Simulation summary

| crystal | symmetry | system | theory | remark | result | measured |
|---|---|---|---|---|---|---|
| Sc3Al2N5 | I4/mmm | (110) surface, 4.3 Å film | DFT (PBEsol) | - | ionization energy 3.55 eV | - |
| InGaSeTe | R3m | - | PBE+D3 | - | harmonic average of the effective mass of holes over crystal directions 0.127 m_e | - |
| SrCuNiAs2(100) surface | I-4m2, tetragonal | 4.1 Å thick layer | DFT (PBEsol) | - | average nearest-neighbor distance 2.456 Å; film thickness t from the outermost nuclear positions 3.054 Å; smallest interatomic separation 2.320 Å | - |
| GeSi3 | Cm, monoclinic | - | DFT (PBEsol) | - | Hill shear modulus 59.39 GPa; VRH Young's modulus 145.3 GPa; Voigt-Reuss-Hill Poisson ratio ν_VRH 0.224; polycrystalline longitudinal sound velocity 7.270 km s⁻¹; S-wave velocity of the polycrystalline material 4.338 km s⁻¹; θD^el 521.1 K | - |
| In2AlAs2Sb | P3m1 | Cd substituting for In (next to 3 As and 1 Sb), 25% Cd | r2SCAN meta-GGA | - | lattice parameter along the a axis 4.262 Å; c 10.83 Å; average bond length at the dopant site (4 nearest neighbors) 2.679 Å; change in cell volume per atom -0.946 % | - |
| NbWReS6 | - | 2D slab | HSE06@PBE | - | electron affinity (EA) 4.14 eV | - |
| CoFe | Pm-3m | (110) surface, 3.9 Å film | DFT (PBEsol) | doubtful | theoretical electronic band gap 0.00 eV | bulk CoFe (phase not stated): band gap = 0 eV (metallic, no gap) |
| B2 TaMo | - | - | DFT (PBE) | - | electronic density of states near the Fermi level (within about 0.4 eV) 0.677 states/eV per atom; direction-averaged Drude plasma frequency 8.158 eV; ρ × λ (directional average) 6.666 10⁻¹⁶ Ω m² | - |
| FeB-type hafnium monosilicide(100) surface | Pnma, orthorhombic | 3.4 Å thick layer | DFT (PBEsol) | - | average nearest-neighbor distance 2.526 Å; film thickness t from the outermost nuclear positions 1.929 Å; smallest interatomic separation 2.459 Å | - |
| ScInAl2O6 | R3, rhombohedral | - | LAK | doubtful: it includes the strain energy of another functional's geometry | E_form -3.07 eV atom⁻¹ | - |
| willemite-II trisilicon tetranitride | I-43d, cubic | - | PBE+D2 | doubtful: it includes the strain energy of another functional's geometry | E_form -1.13 eV atom⁻¹ | Si3N4 (P63): formation enthalpy = -828 kJ/mol, or -1.226 eV/atom (powder, 298.15 K, fluorine combustion calorimetry) |
| BiInSe3 | - | neutral V_Se (next to 1 Bi and 2 In) in a sheet, supercell size: 20 atoms | DFT (PBE) | doubtful | WF 4.82 eV | - |
| wurtzite magnesium monoxide | P6_3mc, hexagonal | neutral V_Mg, Mg-rich limit, 36-atom supercell | r2SCAN meta-GGA | - | formation energy 9.40 eV | - |
| WMoSe4 | P-6m2, hexagonal | - | HSE06 hybrid DFT | - | theoretical largest spacing between adjacent energy levels near the Fermi level 1.277 eV; theoretical HOMO-LUMO gap 1.277 eV | Mo0.5W0.5Se2 (monolayer, P63/mmc): optical gap = 1.57 eV (monolayer, 300 K, photoluminescence) |
| ZnSiN2 | R3m | (11-20) surface, 6.1 Å film | DFT (PBE) | - | surface formation energy 1.01 J m⁻² | - |
| cubic boron monoarsenide(110) surface | F-43m, cubic | 11.9 Å thick layer | SevenNet-l3i5 (machine-learned potential) | - | surface formation energy 1.01 J m⁻² | - |
| WSiC2 | P3m1, trigonal | N_C (next to 3 Si and 1 W), 1 of 18 replaced | MACE-MPA-0 (machine-learned potential) | - | substitutional energy -1.57 eV | - |
| Hf3Si3N8 | R3, rhombohedral | C_N (next to 3 Si), 1 of 16 replaced | HSE06@PBE | - | theoretical HOMO-LUMO gap 2.236 eV; total spin moment ms of the cell 1 μB; highest spin moment of any atom 0.233 μB | - |
| BaSrSi4 | C2221 | (110) surface, 6.7 Å film | r²SCAN+SOC | doubtful: it includes the strain energy of another functional's geometry | surface formation energy 0.91 J m⁻² | - |
| SnPtS4 | C2/m | sheet, 2 layers | HSE06 hybrid DFT | - | ionization energy 6.67 eV | - |
| claudetite (arsenious oxide) | - | 2D slab, 2-layer stack | PBE+D3(BJ) | - | ionization energy 6.02 eV | - |
| InSbSeTe2 | R3m, rhombohedral | Bi_Se, Bi doping level: 25% | PBE+D3(BJ) | - | theoretical HOMO-LUMO gap 0.000 eV | - |
| TiPtSi2 | Pmn2_1, orthorhombic | Ge_Si (site 1 of 2), Ge doping level: 6.25% | DFT (PBE) | - | electronic density of states near the Fermi level (within about 0.4 eV) 0.427 states/eV per atom | - |
| NaPO2 | Imm2, orthorhombic | - | PBE+D3(BJ) | - | volume per atom 15.5 A^3/atom | - |
| BaCaF4(11-20) surface | R-3m, rhombohedral | 6.3 Å thick layer | DFT (PBE) | - | surface formation energy 0.39 J m⁻² | - |
| GeSi11 | Cm | - | HSE06@PBE | - | theoretical largest spacing between adjacent energy levels near the Fermi level 1.167 eV; theoretical HOMO-LUMO gap 1.167 eV | - |
| monoclinic hafnium(IV) oxide | - | neutral O_i, Hf-rich limit, 24-atom supercell | r2SCAN meta-GGA | - | formation energy 7.43 eV | - |
| Pt2Si | P-62m | (10-10) surface, 22.5 Å film | vdW-DF2 | doubtful: it includes the strain energy of another functional's geometry | surface formation energy 0.78 J m⁻² | - |
| HfVS4 | C2/m, monoclinic | 2D slab, 1L | r²SCAN+D3(BJ) | - | WF 6.12 eV | - |
| ZnMn2S4 | I4_1/amd, tetragonal | Ga_Zn, 1 of 4 replaced | DFT (PBEsol) | - | electronic density of states near the Fermi level (within about 0.4 eV) 0.582 states/eV per atom; spin polarization P close to the Fermi level -69.90 %; total spin moment ms of the cell 15.28 μB; highest spin moment of any atom 1.856 μB | - |
| TiSnO4 | P2_1/c, monoclinic | - | DFT (PBE) | doubtful: it includes the strain energy of another functional's geometry | enthalpy of mixing ΔH_mix from the Pa-3 end members SnO2 and TiO2 5.742 meV atom⁻¹ | - |
| SiSn | F-43m, cubic | neutral V_Sn, Si-rich limit, 32-atom supercell | DFT (PBEsol) | - | formation energy 3.76 eV | - |